Simulation summary

CoIn7As8S32 [I-4] by r²SCAN+rVV10 → heat of formation -0.28 eV/atom
Li2GeTe3 [Imm2] by r²SCAN+rVV10 → heat of formation -0.57 eV/atom
monoclinic silver bismuth rhodium sulfide (Ag8BiRh7S16) [Cm] by HSEsol → heat of formation -0.50 eV/atom
P4O9 [R-3c] by r²SCAN+rVV10 → heat of formation -2.05 eV/atom
cubic Rh34CS30 [Pm-3m], no spin by r²SCAN → heat of formation -0.49 eV/atom
CeMgNi4 [F-43m] by r²SCAN → heat of formation -0.33 eV/atom
hexagonal Tm-Zn-Al compound TmZnAl [P63/mmc] by r²SCAN → heat of formation -0.50 eV/atom
tetragonal Ti-Co-Ga compound Ti3Co2Ga3 [P-4m2] by r²SCAN → heat of formation -0.43 eV/atom
rhombohedral potassium zirconium sulfide (KZrS2) [R-3m] by r²SCAN → heat of formation -1.76 eV/atom
monoclinic lutetium tantalum oxide (LuTa3O9) [P21/m] by r²SCAN+rVV10 → heat of formation -3.34 eV/atom
monoclinic TaBiBa2O6 by r²SCAN+rVV10 → heat of formation -2.84 eV/atom
orthorhombic potassium platinum telluride (K2PtTe2) [Immm] by r²SCAN → heat of formation -0.97 eV/atom
orthorhombic strontium calcium magnesium oxide (SrCa24Mg7O32) [Fmmm] by r²SCAN0 → heat of formation -3.07 eV/atom
chalcopyrite BeSiAs2 by r²SCAN → heat of formation -0.30 eV/atom
orthorhombic cesium rubidium palladium iodide (Cs7RbPd4I24) [Fmm2] by HSEsol → heat of formation -0.91 eV/atom
cubic copper tin sulfide (CuSn4S8) [F-43m] by r²SCAN → heat of formation -0.46 eV/atom
trigonal magnesium cadmium telluride (Mg2CdTe3) [P3m1] by r²SCAN+rVV10 → heat of formation -0.86 eV/atom
cubic Co3O4 by r²SCAN+U → heat of formation -1.31 eV/atom; vs experiment: formation enthalpy -909.8 kJ/mol
orthorhombic copper mercury indium telluride (CuHgInTe3) [C2221] by HSE06+D3 → heat of formation -0.28 eV/atom
BiScO4 [Cmmm] by HSE06 → heat of formation -1.97 eV/atom
cubic lutetium rhodium carbide (LuRh3C) [Pm-3m] by r²SCAN → heat of formation -0.58 eV/atom
orthorhombic TiNF [Pmmn] by vdW-DF-cx → heat of formation -2.34 eV/atom
monoclinic molybdenum manganese phosphide (MoMn2P12) [C2/c] by r²SCAN → heat of formation -0.34 eV/atom
alpha-V2Mg2O7 by r²SCAN → heat of formation -2.78 eV/atom; vs experiment: V2Mg2O7 (phase not stated): formation enthalpy -2842.2 kJ/mol, or -2.6779 eV/atom (298 K)
monoclinic lanthanum bismuth telluride (LaBi3Te6) [P21/m] by r²SCAN+rVV10 → heat of formation -0.65 eV/atom
SrMg5 [P63/mmc] by r²SCAN → heat of formation -0.04 eV/atom
cubic ordered Mg0.25Zn0.75O [Pm-3m] by r²SCAN → heat of formation -1.90 eV/atom
monoclinic calcium lanthanum nitride (CaLaN4) [C2] by r²SCAN+rVV10 → heat of formation -0.90 eV/atom
rhombohedral hafnium titanium carbide (HfTi2C2) [R-3m] by PBEsol → heat of formation -0.78 eV/atom
orthorhombic Hf-Nb-Mn compound Hf2NbMn3 [Amm2] by r²SCAN → heat of formation -0.10 eV/atom
triclinic lead zinc zirconium oxide (Pb7ZnZr8O24) [P1] by PBEsol → heat of formation -2.51 eV/atom
Cr2F5 [C2/c] by r²SCAN+U → heat of formation -2.89 eV/atom